Simulation summary

* Sb2CrO2S3 (I4/mmm), spins ferromagnetic: HISS computed Eg 0.00 eV
* rhombohedral GaIn₃P₄ (R3̄m), external pressure of 3 GPa: HSE06 computed Eg 0.00 eV [expt.: In0.75Ga0.25P (P63mc): band gap 1.6 eV (nanostructure, 10 K, photoluminescence assigned to band-to-band emission)]
* Pt5SSe4Te5 (P3m1), +1% biaxial strain in the (0001) plane, other dimensions held: r2SCAN+D3(BJ) computed Eg 0.00 eV
* InSH (Pm), -1% uniaxial strain along [001]: LDA computed Eg 1.60 eV
* tetragonal VMo₄N₄ (I4/m): PBEsol computed Eg 0.00 eV
* rhombohedral GaIn₃N₄ (R3̄m), external pressure of 7.5 GPa: TASK computed Eg 1.60 eV
* tetragonal CoPtFe₃Mn₃ (P4mm): BEEF-vdW (remark: doubtful) computed Eg 0.00 eV
* monoclinic TeAsI (P2₁/m), biaxially strained by +2.4% in the (100) plane: CAM-B3LYP computed Eg 3.44 eV
* tetragonal Na₂HI (P4/mmm): SCAN computed Eg 3.37 eV
* orthorhombic Ag₁₄IrCo (Cmmm): HSE06 computed Eg 0.00 eV
* monoclinic CdSn₂MgTe₄ (P2/m): r2SCAN computed Eg 0.00 eV
* tetragonal CaB₂Te₄ (I4/m): PBEsol computed Eg 0.28 eV
* tetragonal AlZnMg₂ (P4mm): r2SCAN computed Eg 0.00 eV
* tetragonal Pd₆AlTe (P4/mmm): r2SCAN-L computed Eg 0.00 eV
* monoclinic MoRe₂Te₆ (C2/m), external pressure of 6 GPa: HLE17 computed Eg 0.00 eV
* hexagonal MoGe₂ (P6₂22), cell parameters taken from TaGe₂: LDA computed Eg 0.00 eV [expt.: unstrained MoGe2 (phase not stated): band gap 0 eV (metallic, no gap)]
* BeAu2GeSe4 (Ama2): HSE12s computed Eg 0.00 eV
* monoclinic TiZrBaO₅ (C2/c): HSE06 computed Eg 5.20 eV
* Mg2AgCl5 (Cmcm): PBE0-1/3 computed Eg 6.05 eV
* Ga4S4SeTe (C2/m), at 6 GPa: HSE06 computed Eg 0.00 eV
* In2Al2P3Sb (R3m): MS-B86bl computed Eg 0.00 eV
* trigonal Al₂GaB₅N₈ (P3m1): optB86b-vdW computed Eg 0.00 eV
* C6H6IP (P21/m), at 2 GPa: LDA computed Eg 2.28 eV
* MgHg4Zn3Se8 (P3m1): HSE06 computed Eg 0.83 eV
* tetragonal Ni₈Si (I4/mmm): HSE06 computed Eg 0.00 eV
* monoclinic SnZr₂HfTe₈ (P2/m): HISS computed Eg 0.00 eV
* monoclinic Ti₃SrO₇ (P2₁/m), +2% [100] uniaxial strain: evGW0@r2SCAN computed Eg 4.86 eV
* Mo4SSe3Te4 (Cm), +1.2% shear strain between [010] and [100]: rev-vdW-DF2 computed Eg 0.52 eV
* orthorhombic Sn₂Ge₂SSe₃ (Cmmm): HSE06 computed Eg 0.00 eV
* trigonal AlNi₄Hf₂Mg (P3̄m1), biaxially strained by +1% in the (101̄0) plane: mBEEF computed Eg 0.00 eV
* tetragonal AuFeCaSi₂ (I4̄m2): OFR2 (remark: not the ground state) computed Eg 0.00 eV
* tetragonal Ir₂VTiY (I4̄m2), cell parameters taken from YTiNbIr₂: HSE03 computed Eg 0.00 eV